mBJ gives mullite-type Bi2Fe4O9 (geometry optimized at the r²SCAN+U level) a theoretical least direct gap of 2.55 eV. Measurements on Bi2Fe4O9 (Pbam) find a smallest direct gap of 2.8 eV (film, optical).

OFR2 predicts that NbPt3 (P21/m) has a lattice constant a of 4.880 Å, a lattice constant b of 5.548 Å, a lattice constant c of 9.304 Å and a cell angle β of 100.68 degrees. As measured, it has b = 5.537 Å (on the paper's own axes).

vdW-DF-cx predicts that CeNiC2 (Amm2) has a volume of 12.7 Å³/atom.

r²SCAN, corrected for spin-orbit coupling predicts that Bi2O2Se (I4/mmm) has a theoretical least direct gap of 1.29 eV.

r²SCAN0 predicts that H-phase Ti2CS has a Debye temperature of 783 K. In experiments on it, the Debye temperature is 765 K (hexagonal 211 MAX phase, ceramic, calorimetric, specific heat).

RPBE gives Co2MnSn (Fm-3m) a lattice constant a of 6.042 Å. In experiments on it, a = 6 Å (L2_1 Heusler, bulk).

LC-ωPBE predicts that Na3MoO4Cl (P4/nmm) (at the r2SCAN geometry) has a theoretical least direct gap of 11.53 eV.

revTPSS predicts that ICl (P21/c) (remark: it relaxed far from the starting structure) has a lattice constant a of 13.287 Å, a lattice constant b of 6.306 Å, a lattice constant c of 11.773 Å and a cell angle β of 107.56 degrees.

HSEsol gives NbFeSb (F-43m) a Debye temperature of 429 K. In the lab, it shows a Debye temperature of 375 K (polycrystal, calorimetric, C/T vs T² fit below 11 K).

BLYP predicts that rhombohedral perovskite PrAlO3 has a formation energy of -3.33 eV/atom.

HSE gives NaBa2Cu3S5 (C2/m) a volume of 21.5 Å³/atom. In the lab, it shows a volume of 21.35 Å³/atom (293 K, diffraction).

MS2 predicts that MnGeP2 chalcopyrite has a theoretical least direct gap of 1.32 eV.